Simulation summary

Na2Cd3Cl8 (space group R-3m) by a hybrid's calculation of manganese's light (HSE06 ΔSCF on r2SCAN+U's structure, scaled to measurement) → Mn²⁺ emission energy 1.897 eV
CaI2 (space group No. 164) by a hybrid's calculation of manganese's light (HSE06 ΔSCF on r2SCAN+U's structure, scaled to measurement) → Mn²⁺ emission energy 1.994 eV